Simulation summary

| crystal | space group | system | theory | remark | calculated lowest direct bandgap [eV] | expt. |
|---|---|---|---|---|---|---|
| AgNbO3 | Pm-3m | - | DFT (r2SCAN) | - | 1.918 | AgNbO3 (Pbcm): band gap 2.8 eV (polycrystal, UV-vis absorption) |
| MgSnGe₂O₄ | I4mm | at 1 gigapascals | DFT (r2SCAN) | - | 1.682 | - |
| MoSeTe | P6̄m2 | - | PBE0@PBE | - | 1.905 | - |
| 2H-GaP | - | +2.4% uniaxial deformation along [112̄0] | PBE0@PBE | - | 2.549 | GaP (P63mc): band gap 2.19 eV (nanostructure, film, 10 K, photoluminescence excitation) |
| CdGeSb₂Te₅ | P3m1 | biaxial ε∥ = -0.75%, (0001) plane | WC | doubtful: the gap is so narrow that the bands may be crossed or inverted | 0.342 | - |
| Na3As-type Na₃Sb | - | biaxial ε∥ = +2.4%, (112̄0) plane | GW (G0W0@PBEsol) | - | 0.749 | Na3Sb (hexagonal, Na3As type, P63/mmc): band gap 1.1 eV (n-type) |
| ordered Cd₀.₅Zn₀.₅Te₀.₅Se₀.₅ | I2₁2₁2₁ | - | hybrid DFT (HSE06) | - | 1.630 | - |
| double perovskite Ba₂ZnMoO₆ | - | - | MS2 | - | 2.590 | - |
| LiBiZr₂Se₆ | Pmm2 | - | PBE0 | - | 2.386 | - |
| ordered In₀.₇₅Ga₀.₂₅P | Pmm2 | biaxial ε∥ = +3%, (001) plane | GW (G0W0@PBE) | - | 1.040 | In0.75Ga0.25P (P63mc): band gap 1.6 eV (nanostructure, 10 K, photoluminescence assigned to band-to-band emission) |
| ScAl3N4 | Cm | on the lattice of GaAl3N4 | DFT (r2SCAN) | - | 4.592 | - |
| PbGe₂SiO₈ | P3 | - | HSE06@PBE | - | 3.453 | - |